Formula  Space group  System  Functional  Remark  Result  experiment
Ba4TiRuO8  Cmmm  -  DFT-HSE06  -  largest spin moment on one atom 1.477 μB  -
monoclinic cobalt metaborate  C2/c  udud magnetic order  PBEsol+U  -  largest spin moment on one atom 2.697 μB  -
monoclinic Cl12OsS2  C2/m  at the lattice parameters of OsS2Br12  rVV10  doubtful: the result may have an error that comes from the set-up or the analysis  largest spin moment on one atom 1.261 μB  -
rhombohedral CdCr2GeO6  R3  at the lattice parameters of CdCr2SnO6  mTASK  -  largest spin moment on one atom 3.192 μB  -
cubic DyLi3  Fm-3m  at the lattice parameters of Mg3Dy  DFT-PBEsol  -  largest spin moment on one atom 4.552 μB  -
CrPt2In  P4/mmm  +2.4% biaxial strain in the (001) plane  DFT-r2SCAN  -  largest spin moment on one atom 3.826 μB; mean in-plane stress, positive in tension 3.594 GPa  -
rhombohedral nickel monoxide  R-3m  -0.75% [1-100] uniaxial strain  TM  -  largest spin moment on one atom 1.459 μB  unstrained NiO (rhombohedral, R-3m): ordered moment = 2 μB (for Ni, neutron diffraction)
triclinic Mg2MnN3  P-1  -2% [001] uniaxial strain  DFT-HSE06  -  largest spin moment on one atom 1.693 μB  -
monoclinic Cd3Mg4MnS4Te4  Cm  +4.5% [010] uniaxial strain  TASK  -  largest spin moment on one atom 4.556 μB  -
trigonal BaNiO2  P3121  at the lattice parameters of BaZnO2  DFT-HSE06  -  largest spin moment on one atom 1.689 μB  -
SrCuCrS3  Cmcm  spins 120° spiral  DFT-PBEsol  -  largest spin moment on one atom 2.814 μB; energy relative to the parallel start 17.52 meV per Cr atom  -
rhombohedral AuF6Ir  R-3  -  BLYP  -  largest spin moment on one atom 0.974 μB  -
cubic Fe2Pt  Fd-3m  noncoplanar tetrahedral spin state  DFT-PBEsol  -  largest spin moment on one atom 2.066 μB  -
scheelite-type samarium(III) arsenate  -  +1.6% biaxial strain parallel to (001)  DFT-PBEsol  -  largest spin moment on one atom 4.973 μB; energy relative to the unstrained cell 4.750 meV/atom; mean in-plane stress, positive in tension 3.806 GPa  -
tetragonal Ba3Gd2Se6  I4/mmm  at the lattice parameters of Ba3Lu2Se6  PBEsol+SOC  -  largest spin moment on one atom 6.729 μB; largest orbital moment on one atom, in size 0.043 μB  -
tetragonal Gd2MoO6  I-42m  under an applied pressure of 8 GPa  DFT-r2SCAN  -  largest spin moment on one atom 6.748 μB  -
tetragonal MgMn4Se2Te3  I-4m2  ferromagnetic order  B1WC  -  largest spin moment on one atom 4.499 μB  -
trigonal Cu3Nb2S8  P-3m1  at the lattice parameters of Pd3Nb2S8  r2SCAN+rVV10  -  largest spin moment on one atom 0.339 μB  -
SrMnIn3  Pm-3m  +2% uniaxial strain along [001]  DFT (LDA)  -  largest spin moment on one atom 2.032 μB; energy relative to the unstrained cell 4.783 meV/atom; uniaxial stress, positive in tension 2.995 GPa  -
CoSnCl6  R-3  -  DFT-HSE06  -  largest spin moment on one atom 2.687 μB  -
VZrS2Se2  P-3m1  at 1 GPa  revTPSS  -  largest spin moment on one atom 1.163 μB  -
trigonal F6InMnV  P312  -  rMS-RPBEl  -  largest spin moment on one atom 4.610 μB  -
MnRh2Se4  C2/m  -  DFT-r2SCAN  -  largest spin moment on one atom 4.279 μB  -
tetragonal Cu4Ga2ScTi  P4/mmm  -  LDA (VWN)  doubtful: the smearing may have much effect on the result  largest spin moment on one atom 0.000 μB  -
trigonal FeIKO6  P312  under an applied pressure of 5 GPa  DFT-PBEsol  -  largest spin moment on one atom 1.586 μB  -
monoclinic Fe2PdTe4  C2/m  all spins aligned parallel  LDA (VWN)  -  largest spin moment on one atom 0.951 μB  -
Rb2FeO4  Cmcm  spins ferromagnetic  PBEsol+U  -  largest spin moment on one atom 1.457 μB  -
rhombohedral Ca3MnNiO6  R-3c  (11-20) plane strained biaxially by -3.6%, remaining dimensions unchanged  LAK  not the ground state  largest spin moment on one atom 2.707 μB  unstrained Ca3MnNiO6 (R-3c): ordered moment = 2.2 μB (for Mn, neutron powder diffraction)
iron(III) vanadate-IV  -  -  BLYP  -  largest spin moment on one atom 3.862 μB  FeVO4 (P-1): ordered moment = 4.51 μB (for Fe, the largest of three sites, along the ellipse's major axis, at 2 K, by neutron diffraction)
trigonal Ca2CrI6  P-31m  under an applied pressure of 1 GPa  DFT-HSE06  -  largest spin moment on one atom 3.849 μB  -
ferric oxychloride  -  sheet  DFT-r2SCAN  not the ground state  largest spin moment on one atom 4.114 μB  -
plutonium(III) iodide  -  sheet  DFT-HSE06  -  largest spin moment on one atom 5.022 μB  -